Calculated properties

formula  space group  case  observed  method  remark  result
Au3 Ba3 Pd2  Cmcm  -  -  DFT-r2SCAN  -  net magnetization 0.00 μB per atom
CaFeO2  P-421m  -  -  DFT-HSE06  -  theoretical band-gap energy 2.42 eV
ordered Ga0.25Al0.75Sb  P-43m  -  -  r2SCAN+rVV10 with the gap of HSE06, with independent particles  -  k (film, λ = 193 nm) 2.58; film refractive index at 193 nm 0.96
chalcopyrite MgSnP2  -  -  -  r2SCAN+rVV10  -  r2SCAN-BTE phonon thermal conductivity at 300 K, maximised over all directions 20.34 W/(m K)
CuGa5Te8  P-42m  temperature: 600, bands: hse06, carriers: holes, doping: 19  -  AMSET without the carriers' screening of phonons (r2SCAN's bands fitted to HSE06's, without spin-orbit coupling)  -  hole POP scattering rate at 600 K (undoped crystal) 87.7 per ps; thermoelectric power from AMSET for 10¹⁹ holes/cm³ at 600 K 524 μV K⁻¹
Fe12 P7 Tb2  Pm  -  -  DFT-r2SCAN  -  mean atomic volume 12.9 Å3/atom
GdMnSi  P4/nmm  -  saturation moment per atom 1.7 μB (PbFCl type, 77 K, magnetisation)  r2SCAN+rVV10  the magnetic order is undecided  max. atomic moment 7.29 μB; magnetic polarization J 1.56 T; absolute DOS spin polarization at E_F 12 %; energy of the lowest non-ferromagnetic order relative to the ferromagnetic state -124 meV per magnetic atom
As4 Be1 Hg1 Si2  I-4  -  -  DFT-HSE06  -  theoretical E_g^dir 1.85 eV
In2 K2 O6 Pb1  C2/m  temperature: 900, bands: hse06, doping: 19  -  Boltzmann transport at a constant relaxation time (r2SCAN's bands fitted to HSE06's, with spin-orbit coupling)  -  thermopower at n = 10¹⁹ cm⁻³ and T = 900 K within the constant scattering time approximation -325 μV K⁻¹; conductivity mass of electrons (n = 10¹⁹ cm⁻³, T = 900 K) 0.44 m₀; complexity factor at 900 K under 10¹⁹ cm⁻³ electron doping 0.9; n-type PF_max (900 K, τ = 10 fs) 13.0 μW/(cm K²); doping-optimised n-type power factor along the most favourable axis at 900 K for a 10 fs scattering time 16.0 μW/(cm K²); n-type PF_best/PF_worst at 900 K and the optimal doping for the best axis 2.3
α-sodium metaaluminate  -  -  -  DFT-r2SCAN  -  r2SCAN-BTE phonon thermal conductivity at 300 K, maximised over all directions 27.84 W/(m K)
ScAu2Al  Fm-3m  -  -  DFT-PBEsol  -  density 11.22 g/cm^3; formation energy with respect to competing phases 1 meV/atom; D(E_F) 0.46 per eV per atom
Ho1 Tl1  Pm-3m  -  -  DFT-r2SCAN  -  r2SCAN plasma frequency 4.60 eV; r2SCAN square-wire resistivity ρ (w = 8 nm, T = 300 K) 50.7 μΩ cm; phonon-limited electrical resistivity at 77 K from the Ziman formula 7.64 μΩ cm; Drude relaxation time at 300 K (r2SCAN) 6.9 fs; temperature coefficient of the phonon-limited resistivity at 300 K in r2SCAN 0.339 % per K; r2SCAN electrical resistivity anisotropy ratio (max/min) 1.00
beta-Mn-type Mo3Co2N  -  -  -  DFT-r2SCAN  -  compression modulus 279 GPa
Al1 La2 Pt4 Si3  P-4m2  -  -  DFT-r2SCAN  -  compression modulus 148 GPa
CaUPt2Ge2  Pmn21  (120) surface  -  DFT-r2SCAN  -  E_surf 1.16 J/m2
Hf1 Mg1 N2  Pnma  -  -  DFT-r2SCAN  -  formation energy from the elements -1.43 eV/atom
zincblende zinc telluride  -  -  band gap 2.39 eV (2 K)  G₀W₀@r2SCAN  -  electron energy at the onset of rapid impact ionization from G0W0 6.42 eV; theoretical G₀W₀ QP energy gap taken as input to the ionization rates 2.48 eV; onset energy of fast impact ionization for holes (G0W0) 10.9 eV; G_0W_0 lifetime τ_e at E − E_CBM = 15 eV 0.57 fs
Be1 Cu1 In1 Se4 Zn1  I-4  -  -  r2SCAN+rVV10  -  theoretical band-gap energy 1.15 eV
In1 K1 Se2  I-42d  -  -  r2SCAN with independent particles and HSE06's gap, at long wavelengths  -  IPA birefringence Δn(0) in the static limit 0.183; static refractive index in the independent-particle approximation 2.26
Ag2CdGeTe4  I-4  temperature: 300  -  Boltzmann equation in the hybrid HSE06  -  orientationally averaged κ_ph at T = 300 K from the BTE with HSE06 force constants 1.25 W/(m K); lattice thermal conductivity along the least conductive direction at 300 K (BTE, HSE06) 1.23 W/(m K); max/min LTC anisotropy at 300 K (DFT-HSE06 + BTE) 1.06; average phonon linewidth-to-frequency ratio at 300 K from the Boltzmann transport equation with HSE06 4.65 %; κ_C/(κ_P + κ_C) at 300 K (phonon BTE, HSE06) 6.98 %
Ga4 O9 Sb2  Pbam  -  -  DFT-r2SCAN  -  r2SCAN-BTE phonon thermal conductivity at 300 K, maximised over all directions 4.84 W/(m K)
dolomite calcium magnesium carbonate  -  (10-17) face  -  r2SCAN+rVV10  -  E_surf 0.87 J/m2
calcium-ferrite-type CaCr2O4  -  -  volume 10.23 Å³/atom (diffraction)  hybrid HSE06, at 300 K with vibrations  -  quasi-harmonic atomic volume at 300 K (HSE06) 10.30 Å3/atom
Al1 Fe4 Ge1  C2/m  wavelength: 633, thickness: 10  -  r2SCAN, from the optical spectrum  -  Drude plasma energy ħω_p 5.57 eV